Simulation summary

claudetite I (As₂O₃) by r2SCAN+D4 => mass per unit volume 4.23 g/cm3, E_hull (compound itself excluded from the hull) -124 meV/atom; vs measured: density = 4020 kg/m³ (monoclinic (claudetite II))
SrBiO₂Br (space group #12) by PBE => V/N 22.1 Å³ per atom; vs measured: SrBiO2Br (Cmcm): volume = 20.88 Å³/atom (diffraction)